{"compound": "TiGe2O6", "space_group": "C222, #21", "method": "DFT-PBE", "remark": "doubtful", "mean distance d_avg of the 4 nearest atoms from the Ge site [Å]": 1.756}
{"compound": "Pb2ZrTiO6", "space_group": "I4mm, #107", "expt.": "PbZr0.5Ti0.5O3 (alloy, P4mm): refractive index = 2.54 (film, ellipsometry at 633 nm); PbZr0.5Ti0.5O3 (perovskite, P4mm): electronic permittivity = 5.64 (film, spectroscopic ellipsometry)", "method": "DFT (LDA)", "lowest optical phonon frequency at Γ (imaginary shown as negative) [cm⁻¹]": -31.75, "⟨ε_∞⟩": 6.959, "zero-frequency electronic refractive index (directional average)": 2.638, "signed birefringence (n_ε − n_ω)": -0.057}
{"compound": "BaLi2SnSe4", "space_group": "I-42m, #121", "method": "PET-OMat-S (machine-learned potential)", "cell volume per atom [Å³ per atom]": 27.9}
{"compound": "cubic PbTiO3", "space_group": "Pm-3m, #221", "system": "Pmmm initial structure", "expt.": "PbTiO3 (distorted CaTiO3 type, P4mm): formation enthalpy = -286.5 kcal/mol (298 K)", "method": "DFT-PBE", "formation energy per atom [eV atom⁻¹]": -2.30}
{"compound": "B2NP", "space_group": "P-6m2, #187", "method": "rev-vdW-DF2", "lowest optical phonon frequency at Γ (imaginary shown as negative) [cm⁻¹]": -207.5}
{"compound": "PbMgSeTe", "space_group": "P3m1", "method": "DFT (LDA)", "m_h* (harmonic average over directions) [m_e]": 0.431}
{"compound": "CaZrNi6B", "space_group": "P4mm, #99", "method": "PET-OMat-S (machine-learned potential)", "lowest optical phonon frequency at Γ (imaginary shown as negative) [cm⁻¹]": 106.0}
{"compound": "ZrNbO4", "space_group": "Pmmn", "method": "DFT-PBE", "remark": "doubtful", "electronic DOS in a window of about ±0.4 eV centered on the Fermi energy [states/eV per atom]": 0.508}